How well do first-principles methods describe LiFeO2 (I41/amd)?

Lattice constant c. Calculations give 8.122 Å with PBEsol. In the lab it is 8.759 Å (tetragonal α-LiFeO2 structure).

Lattice constant a. Calculations give 3.99 Å with PBEsol. Experiment gives 4.047 Å (powder, 295 K, time-of-flight neutron diffraction), 4.047 Å (X-ray powder diffraction), 4.057 Å (α, ordered tetragonal, annealed at 570 C) and 4.049 Å (tetragonal).